PtPN (space group P2_13, cubic)
functional: MACE-MPA-0 (machine-learned potential)
E_f: -0.09 eV/atom

Al2Cu (space group C2/m, monoclinic)
functional: HSE
remark: doubtful: it includes the strain energy of another functional's geometry
E_f: -0.07 eV/atom
experiment: Al2Cu (θ, I4/mcm): formation enthalpy = -40.2 kJ/mol

Fr2KYI6 (space group Fm-3m)
functional: r²SCAN
calculated density: 4.330 g/cm^3
mean NN distance: 3.341 angstrom
cell parameter a: 12.70 angstrom
mean I-site bond distance (CN = 2): 3.175 angstrom

Ta8SiC3 (space group P-3m1, trigonal)
functional: HSE
N(E) within ~0.4 eV of EF: 0.269 states/eV per atom
highest Gamma-point phonon wavenumber of the calculated cell: 642.0 1/cm
energy of mixing ΔE_mix (reference states: Ta2C and Ta2Si, both in space group P-3m1): 164.8 meV per atom

Cu2SnS3 (space group Cmc2_1, orthorhombic)
functional: GGA-PBEsol
average volume per atom: 19.5 Å³/atom
experiment: Cu2SnS3 (Cc): volume = 20.06 Å³/atom (293 K, diffraction)

Cs2RbInF4 (space group P2/m, monoclinic)
functional: PET-MAD-S 1.6+D3(BJ) (machine-learned potential)
lowest optical phonon frequency at Γ (imaginary shown as negative): -102.6 1/cm

SrPt5 (space group P6/mmm), -1.2% biaxial strain in the (10-10) plane
functional: CHGNet 0.3.0 (machine-learned potential)
average volume per atom: 19.2 Å³/atom
experiment: unstrained SrPt5 (P6/mmm): volume = 18.35 Å³/atom (diffraction)

BaIn4GeSi2 (space group P4/mmm)
functional: GGA-PBEsol
average volume per atom: 25.3 Å³/atom

HfPdGe (space group F-43m, cubic)
functional: v2-sregTM
theoretical band gap: 0.54 eV

AgAl7 (space group Fm-3m, cubic)
functional: EAM (force field)
bulk modulus B0: 88 GPa

Cs2NaSbSe4 (space group I-42m, tetragonal)
functional: vdW-DF3-opt1
average volume per atom: 33.7 Å³/atom

W4MoC5 (space group Amm2, orthorhombic)
functional: WC
N(E) within ~0.2 eV of EF: 0.163 states/eV per atom